Calculated properties

With WC, we obtain for Mo (Im-3m) an isotropic Poisson ratio (VRH) of 0.305, a longitudinal sound velocity v$_{l}$ (polycrystalline) of 6.621 km/s, an aggregate shear-wave velocity V$_{S}$ of 3.510 km/s and a Debye temperature derived from elastic moduli of 468.5 K. In the lab, it shows a Poisson's ratio of 0.32 (bcc, 298 K), a longitudinal speed of sound of 6.29 km/s (293 K), a transverse speed of sound of 3.35 km/s (polycrystal, 295 K) and a Debye temperature of 470 K (calorimetric, low-temperature limit).